Calculations on the (111) surface of Ti6In2O in Fm-3m (4.8 Å film) with PBEsol+DMFT yield a largest local d moment surviving at long times in the paramagnet of 0.393 μ_B, a largest instantaneous d-electron local moment of 1.693 μ_B and a quasiparticle mass renormalisation of 1.380. With hybrid DFT (HSE06), we obtain for monoclinic CaMg₂Cu₂ intermetallic in C2/m (remark: doubtful: it includes the strain energy of another functional's geometry) a ΔE_f of -0.08 eV atom⁻¹. Calculations on hexagonal strontium nickel copper phosphide (Sr₂NiCuP₂) in P6̄m2 with AM05 yield a N(E) within ~0.2 eV of E_F of 0.430 states/eV per atom. With hybrid DFT (HSE06), we obtain for a neutral Sn vacancy (site 5 of 6) in Sn3Si2 in Cm (30-atom cell, Si-rich) (remark: doubtful: it includes the strain energy of another functional's geometry) a ΔE_f of 1.79 eV. With hybrid DFT (HSE06), we obtain for the (112̄0) surface plane of rhombohedral cadmium mercury zinc sulfide (Cd₃HgZnS₅) in R3m (4.1 Å slab) a surface formation energy of 0.27 J/m². With hybrid DFT (HSE06), we obtain for the (001) surface of Tl2ReCl2Br4 in C2/m (5.9 Å film) (remark: not the ground state) a magnetic moment of 0.33 μ_B/atom. Calculations on pyrolusite (MnO₂) with r2SCAN+rVV10 yield a N(E) within ~0.4 eV of E_F of 0.058 states/eV per atom and a maximum spin magnetic moment on a single atom of 2.699 μ_B. Experiment gives it an ordered moment of 2.34 μB (rutile, for Mn, neutron scattering). With r2SCAN+SOC, we obtain for the (110) surface of VRu2Ga in Fm-3m (6.3 Å film) a N(E) within ~0.2 eV of E_F of 0.822 states/eV per atom. Calculations on hexagonal B₂Mg (101̄1) (8.5 Å slab) with optB86b-vdW (remark: doubtful: it includes the strain energy of another functional's geometry) yield a surface formation energy of 2.10 J/m². Calculations on Sb substituting for Zn in BaZnP2O7 in P-1 (1 in 4) with r2SCAN+D3(BJ)-ATM (remark: doubtful: it includes the strain energy of another functional's geometry) yield a substitutional energy of 3.55 eV. Calculations on monoclinic SSeTa in Pm with rev-vdW-DF2 (remark: doubtful: the cells may differ in a second way, such as a distortion that only some of them made, so their differences needn't come from the stated change) yield a N(E) within ~0.4 eV of E_F of 0.532 states/eV per atom and an E_mix (ref. TaSe₂ and TaS₂, both R3m) of -1.636 meV atom⁻¹. Calculations on Pd on the Ni site (Pd_Ni) in cubic HfNi₄Au intermetallic in F4̄3m (1 of 16 replaced) with r2SCAN+rVV10 yield a N(E) within ~0.4 eV of E_F of 0.655 states/eV per atom. With DFT-PBEsol, we obtain for the (100) surface plane of orthorhombic yttrium zinc nitride (Y₃ZnN) in Cmcm (5.3 Å slab) a N(E) within ~0.4 eV of E_F of 0.976 states/eV per atom. With hybrid DFT (HSE06), we obtain for tetragonal Sc₃Ir₂Sn intermetallic in P4/mmm (remark: doubtful: it includes the strain energy of another functional's geometry) a ΔE_f of -1.03 eV atom⁻¹. Calculations on a neutral Se vacancy defect (Vac_Se) (site 2 of 2) in orthorhombic Pb₄Se₃Te in Cmmm (relative to the pure elements, supercell of 32 atoms) with DFT (r2SCAN) yield a ΔE_f of 2.67 eV. Calculations on the (010) surface of WTi3O8 in Immm (9.8 Å film) with DFT (LDA) yield a N(E) within ~0.2 eV of E_F of 0.499 states/eV per atom, a spin polarisation of the electronic states near the Fermi level of 6.46 % and a maximum spin magnetic moment on a single atom of 0.549 μ_B. Calculations on the (101̄0) surface plane of hexagonal Y₃PdIn₂Al₃ intermetallic in P6̄2m (18.5 Å slab) with DFT (r2SCAN) yield a calculated VBM–CBM gap of 0.00 eV. Calculations on a neutral Ba vacancy defect (Vac_Ba) in monoclinic barium lutetium bismuth oxide (Ba₂LuBiO₆) in C2/m (relative to the pure elements, supercell of 30 atoms) with r2SCAN+rVV10 yield a ΔE_f of 10.18 eV. With optPBE-vdW, we obtain for the (100) surface of LaNiCuSi2 in P4/nmm (4.1 Å film) a N(E) within ~0.2 eV of E_F of 0.462 states/eV per atom. Calculations on a neutral La vacancy defect (Vac_La) in tetragonal lanthanum palladium nickel antimonide (La₂Pd₄NiSb₃) in P4̄m2 (relative to the pure elements, supercell of 30 atoms) with DFT (r2SCAN) yield a ΔE_f of 4.43 eV. Calculations on cubic lithium nickel silicide (LiNi₂Si) in Fm3̄m with r2SCAN+rVV10 yield a N(E) within ~0.2 eV of E_F of 0.566 states/eV per atom and a mean carrier speed at the Fermi energy of 5.162 10⁵ m/s. Calculations on the (010) surface plane of orthorhombic BaPd₂Al₅ intermetallic in Immm (11.0 Å slab) with DFT-PBEsol yield a vacuum work function of 3.64 eV. Calculations on the (110) surface plane of orthorhombic zirconium niobium nitride (Zr₃NbN₃) in Cmcm (12.6 Å slab) with WC yield a N(E) within ~0.2 eV of E_F of 0.706 states/eV per atom. Calculations on the (110) surface plane of cubic TiNb intermetallic in Pm3̄m (4.6 Å slab) with MS0 (remark: doubtful: it includes the strain energy of another functional's geometry) yield a surface formation energy of 2.00 J/m².